Calculated properties

W2MoS5Se, neutral S-on-W antisite (next to 5 S and 1 Se) in a sheet, 27-atom cell, from the pure elements by DFT-PBEsol (remark: doubtful: it includes the strain energy of another functional's geometry) => formation energy E<sub>f</sub> 5.5 eV
WRuN [P4/nmm] by PET-OMat-S (machine-learned potential) => E<sub>f</sub> -0.1 eV/atom
GaAl<sub>5</sub>P<sub>6</sub> [Pmm2] by DFT-PBE => calculated E<sub>g</sub> 1.6 eV
zinc-blende ZnSe [F-43m], (110) surface, 14.2 Å film by HSE06@PBE => E<sub>vac</sub> − E<sub>VBM</sub> 6.4 eV [measured: ionisation energy 6.82 eV ((110) face)]
bismuth telluride [R-3m], 2D sheet, N = 3 layers by PBE+D3(BJ) => cleavage energy 0.5 J/m2
Ge3Si7 [C2], Sn substituting for Ge (site 1 of 2), 1 in 9 by DFT-PBEsol (remark: doubtful: it includes the strain energy of another functional's geometry) => substitution energy 0.4 eV
Si5C2Ge3 [I-4m2], (100) surface, 3.6 Å film by DFT-PBEsol => specific surface energy 0.9 J/m2
LaIrSi<sub>3</sub> [I4mm], (100) slab, slab thickness = 6.4 Å by r²SCAN+rVV10 => electronic DOS in a window of about ±0.2 eV centered on the Fermi energy 0.353 states/eV per atom
pyrite-type copper disulfide, (001) slab, slab thickness = 5.8 Å by DFT-PBE => specific surface energy 0.2 J/m2
Ga<sub>2</sub>AlN<sub>2</sub>P [Cm] by LAK => calculated widest DOS gap near the Fermi level E<sub>F</sub> 0.306 eV, calculated energy gap between occupied and unoccupied states 0.306 eV
CoNi2Al3 [P-3m1] by DFT-PBEsol => electronic DOS in a window of about ±0.2 eV centered on the Fermi energy 0.646 states/eV per atom
C54 titanium disilicide [Fddd], Mn<sub>Ti</sub>, 1 in every 12 substituted by DFT-PBEsol => substitution energy 1.0 eV
InGaO3 [R32] by DFT-PBE => calculated widest DOS gap near the Fermi level E<sub>F</sub> 1.686 eV, calculated energy gap between occupied and unoccupied states 1.686 eV [measured: InGaO3 (β-Ga2O3 type, C2/m): band gap 3.3 eV (approximate)]
Pb5SSe2Te2 [R3m], (11-20) surface, 8.8 Å film by DFT-r2SCAN => calculated min. direct gap 1.445 eV
Pd<sub>2</sub>PtNi<sub>3</sub>Ge<sub>2</sub>Si [Pm] by PET-OMat-S (machine-learned potential) => E<sub>f</sub> -0.5 eV/atom
TiSiC<sub>2</sub> [P3m1], Ta<sub>Ti</sub> (site 1 of 3), 1 in every 9 substituted by PET-OMat-S (machine-learned potential) => substitution energy 0.1 eV
AuSn4 [Ccce] by DFT (LDA) => electronic DOS in a window of about ±0.2 eV centered on the Fermi energy 0.412 states/eV per atom
ordered MoAs<sub>0.5</sub>P<sub>0.5</sub> [Pmn2<sub>1</sub>], (100) slab, slab thickness = 9.8 Å by DFT-PBEsol => mean distance to the closest neighbouring atom 2.421 Å, height difference between the highest and lowest nuclei in the film 8.415 Å, minimum interatomic distance 2.310 Å
Nb<sub>2</sub>AlC MAX phase [P6<sub>3</sub>/mmc], neutral Al<sub>C</sub>, 32-atom host supercell by DFT-PBEsol => electronic DOS in a window of about ±0.4 eV centered on the Fermi energy 0.374 states/eV per atom
ordered WSe<sub>1.5</sub>Te<sub>0.5</sub> [Cm], vanadium on the W site (site 1 of 3), 1 in every 8 substituted by r²SCAN+rVV10 => substitution energy -0.5 eV
chromium sulfide bromide [Pmmn], 2D sheet, N = 2 layers by r²SCAN+rVV10 => maximum atom-resolved spin moment 3.013 μ_B
CsRbSnBr<sub>6</sub> [F-43m] by SevenNet-0 (machine-learned potential) => mean atomic volume 38 Å³/atom
GaAlO<sub>3</sub> [R-3], (11-20) slab, slab thickness = 4.9 Å by DFT (LDA) (remark: doubtful: it includes the strain energy of another functional's geometry) => specific surface energy 2.0 J/m2
rock-salt lithium iodide, (110) slab, slab thickness = 4.3 Å by DFT-PBE => E<sub>vac</sub> − E<sub>VBM</sub> 6.1 eV [measured: LiI (Fm-3m): ionisation energy 7.3 eV (photoemission threshold)]
barium chloride, (10-10)-oriented film, approx. thickness 14 Å, I instead of the outermost Cl by HSE06@PBE => E<sub>vac</sub> − E<sub>VBM</sub> 7.1 eV
2H-tungsten disulfide, 2D sheet, 1 layer thick by rev-vdW-DF2 => electron affinity (EA) 4.0 eV [measured: WS2 (R3m): electron affinity 3.62 eV (film, 1 layer, inverse photoemission with UPS)]
rutile (titanium dioxide), (100) slab, slab thickness = 11.6 Å by DFT-PBE => electron affinity (EA) 5.5 eV [measured: TiO2 (rutile, P42/mnm): electron affinity 3.9 eV (approximate)]
Ti<sub>2</sub>RuAl<sub>3</sub> [I-4m2], Ge<sub>Al</sub> (next to 6 Al and 6 Ti), doped with 16.7% germanium by MS2 => electronic DOS in a window of about ±0.4 eV centered on the Fermi energy 0.519 states/eV per atom
magnesium silicon phosphide [R-3m], (10-10) slab, slab thickness = 5.1 Å by DFT-PBE => work function φ 4.7 eV
ordered Hf<sub>0.75</sub>Zr<sub>0.25</sub>N [P4/mmm], C<sub>N</sub> (next to 2 Hf and 4 Zr), 1 in every 16 substituted by SevenNet-0 (machine-learned potential) => substitution energy 1.2 eV
CaF2-type AuIn<sub>2</sub>, (110) slab, slab thickness = 9.5 Å by DFT-PBE => electronic DOS in a window of about ±0.2 eV centered on the Fermi energy 0.397 states/eV per atom
Sr3Ca3Nb2O8 [Fmmm] by DFT-r2SCAN => calculated E<sub>g</sub> 0.0 eV